Simulation summary

According to r2SCAN+rVV10, Te2Se (space group P6_3mc, #186) has a Te c-axis RMS displacement at 298 K of 0.168 Å, an rms vibrational amplitude of tellurium in a direction perpendicular to c at 298 K of 0.113 Å, a Se c-axis RMS displacement at 298 K of 0.149 Å and an rms vibrational amplitude of selenium in a direction perpendicular to c at 298 K of 0.120 Å. According to r2SCAN+U, Yb2CuOsO6 (space group C2/m, #12) has a mean Bader charge on ytterbium atoms of 1.97 e, a mean Bader charge on copper atoms of 1.13 e, a mean Bader charge on osmium atoms of 2.28 e and a mean Bader charge on oxygen atoms of -1.23 e. At the r2SCAN level, CaIr4Si2 (space group P4_2/mnm, #136) shows a modulus of the iridium nuclear quadrupole coupling e²Qq/h of 313 MHz and a highest ν_NQR(Ir) of 157 MHz. At the r2SCAN level, HfZr2Ir3 (space group Immm) shows a Hf quadrupolar asymmetry parameter η_Q of 0.28. At the r2SCAN + SOC level, MnFeRhGa (space group P-4m2, #115) shows an orbital magnetic moment of iron with spins along c of 0.051 μB. According to r2SCAN, Y2Au6Al3 (space group R-3c, #167) has a principal component of the electric field gradient at the gold site of 9.87 ×10²¹ V/m², an Au quadrupolar asymmetry parameter η_Q of 0.73, a modulus of the gold nuclear quadrupole coupling e²Qq/h of 130 MHz and a highest ν_NQR(Au) of 70.8 MHz. According to r2SCAN+rVV10 with HSE06 band edges, the VS2/single-layer BiOBr contact (remark: this method failed a lab check: a barrier's change between two contacts, against spectra) has an electron injection barrier of 0.726 eV. At the r2SCAN level, Ti4MnIr (space group P4/mmm, #123) shows an interstitial electron count per f.u. of 0.19. At the r2SCAN+rVV10 level, EuAgBi (space group P6_3/mmc, #194) shows a DOS(E_F) (with SOC) of 0.25 per eV per atom. At the r2SCAN level, CaTi4O9 (space group P4/n, #85) shows a square root of the per-axis mean-square displacement (MSD) of Ca at 0 K of 0.048 Å, a square root of the per-axis mean-square displacement (MSD) of Ti at 0 K of 0.040 Å and a square root of the per-axis mean-square displacement (MSD) of O at 0 K of 0.059 Å. At the r2SCAN level, MgIrPtB (space group Amm2, #38) shows a modulus of the boron nuclear quadrupole coupling e²Qq/h of 0.161 MHz and a highest ν_NQR(B) of 0.081 MHz. At the HSE06 level, a pair made of Re at the W position and P at the Se position (Re_{W}–P_{Se}) in 2H-WSe2 (space group P6_3/mmc, #194) (remark: the donor level of Re_W is probably too deep) shows an E_b (isolated defects minus complex) for E_F at the CBM of 0.17 eV. At the r2SCAN level, Mg8Pt2Si (space group Immm, #71) shows a principal component of the electric field gradient at the platinum site of -8.52 ×10²¹ V/m² and a Pt quadrupolar asymmetry parameter η_Q of 0.24. According to r2SCAN, BaMg2IrAl (space group P4/mmm, #123) has a plasma frequency of 3.00 eV, a v_F,rms of 5.45 ×10⁵ m/s, an electrical resistivity times electron MFP of 33.2 ×10⁻¹⁶ Ω m², a minimum unscreened plasma frequency of 2.61 eV, a maximum Drude plasma frequency of 3.66 eV and a ρλ product along the best axis of 20.3 ×10⁻¹⁶ Ω m². At the r2SCAN level, CrPt6Sn (space group P4/mmm, #123) shows a principal component of the electric field gradient at the chromium site of -0.75 ×10²¹ V/m², a modulus of the chromium nuclear quadrupole coupling e²Qq/h of 2.73 MHz and a highest ν_NQR(Cr) of 1.37 MHz. According to r2SCAN, HfPtAl2 (space group Cmcm, #63) has a principal component of the electric field gradient at the hafnium site of -17.5 ×10²¹ V/m², a Hf quadrupolar asymmetry parameter η_Q of 0.66, a modulus of the hafnium nuclear quadrupole coupling e²Qq/h of 1422 MHz, a highest ν_NQR(Hf) of 291 MHz, a principal component of the electric field gradient at the platinum site of 18.5 ×10²¹ V/m² and a Pt quadrupolar asymmetry parameter η_Q of 0.08. At the r2SCAN level, ThWO4(TeO3) (space group P2_1/c, #14) shows a square root of the a-axis mean-square displacement of Th at 298 K of 0.060 Å, an rms displacement of Th along the b axis at 298 K of 0.075 Å, a Th c-axis RMS displacement at 298 K of 0.081 Å, a square root of the a-axis mean-square displacement of W at 298 K of 0.076 Å, an rms displacement of W along the b axis at 298 K of 0.065 Å and a W c-axis RMS displacement at 298 K of 0.063 Å. According to r2SCAN, Hf2ZrNi2AuZn3 (space group Amm2, #38) has a principal component of the electric field gradient at the gold site of 17.2 ×10²¹ V/m², an Au quadrupolar asymmetry parameter η_Q of 0.12, a modulus of the gold nuclear quadrupole coupling e²Qq/h of 228 MHz and a highest ν_NQR(Au) of 114 MHz. According to r2SCAN+rVV10 with HSE06 band edges, GeS(100) (Pnma) on top of MgB4(100) (Pnma) has a VBO (GeS relative to MgB4) of -1.29 eV and a CBO (GeS relative to MgB4) of -0.26 eV. At the r2SCAN+rVV10 shifted to the HSE06 gap level, Nb2Br8Cl (space group P-1, #2) shows a refractive index in the long-wavelength limit of 2.88, an electronic dielectric constant of 8.81, an index of refraction at 589 nm of 2.40, a birefringence Δn at long wavelengths of 1.590, a birefringence Δn at 589 nm of 1.003 and a direct optical absorption onset E_onset at 1 μm⁻¹ of 0.71 eV. According to r2SCAN + SOC, MnNi2Rh (space group I-4m2) has a magnetocrystalline anisotropy K of -1.11 MJ/m³ and a magneto-crystalline anisotropy energy E_MCA of -0.17 meV per magnetic atom. According to GW (G₀W₀@r2SCAN), AgCuS (space group Cmcm, #63) has a computed smallest direct gap of 0.90 eV, a Z_VBM of 0.71, a QP renormalization factor Z_CBM of 0.75, a computed electronic band gap E_g with SOC included of 0.89 eV and a computed lowest direct energy gap with spin–orbit effects of 0.91 eV. When AgCuS (room-temperature orthorhombic (beta), Cmc21) is measured, the band gap is 1.25 eV (powder, 300 K, diffuse reflectance) and the band gap is 0.9 eV (optical diffuse reflectance). According to r2SCAN with HSE06 band edges, Co at the Zn position (Co_{Zn}) in AgZnVO4 (space group I-4, #82) (equilibrated with the crystal's decomposition phases) (remark: further charges may be stable) has an E_f(q = +2, E_F = E_VBM) of -0.56 eV, an E_f(q = +1, E_F = E_VBM) of -0.29 eV and an E_f(q = 0, E_F = E_VBM) of 1.02 eV. At the r2SCAN level, PtAg2Au (space group C2/m, #12) shows a modulus of the gold nuclear quadrupole coupling e²Qq/h of 166 MHz and a highest ν_NQR(Au) of 89.5 MHz.